DFT results

## La2SnTe3 (P21/m)
HSE06 hybrid DFT results
calculated band gap: 0.18 eV

## Ba2Sn (Pnma)
DFT (PBE) results
calculated band gap: 0.00 eV

## YB3O6 (C2)
r2SCAN meta-GGA results
calculated band gap: 5.35 eV

## thallium(I) orthovanadate (I-43m)
HSE06 hybrid DFT results
calculated band gap: 3.13 eV

## Au2CsSb (R-3m)
HSE06 hybrid DFT results
calculated band gap: 1.81 eV

## Tl2TeBr6 (P4/mnc)
HSE06 hybrid DFT results
calculated band gap: 2.72 eV
observed: optical gap = 2.06 eV (optical)

## IrMn4Pt3 (I4/mmm)
DFT (PBE) results
calculated band gap: 0.00 eV

## O6TeTl2 (P-31m)
HSE06 hybrid DFT results
calculated band gap: 0.00 eV

## InPd2Zr (Fm-3m)
DFT (PBE) results
calculated band gap: 0.00 eV
observed: band gap = 0 eV (Heusler, a metal, no gap)

## BrI3Zn (I4122)
DFT (PBE) results
calculated band gap: 1.99 eV

## matlockite-type barium fluorochloride
DD-r2SCANH with spin-orbit coupling results
calculated band gap: 8.63 eV

## CdAl2GeAs4 (I-42m)
HSE06 hybrid DFT results
calculated band gap: 1.77 eV

## CaMgTe2 (P3m1)
r2SCAN+rVV10 results
calculated band gap: 2.27 eV

## CoFe3Li4O8 (P1)
r2SCAN+U results
calculated band gap: 1.67 eV

## K3(CO3)F (R-3c)
PBE0 results
calculated band gap: 6.45 eV

## tetracobalt nitride (P-3m1)
r2SCAN meta-GGA results
calculated band gap: 0.00 eV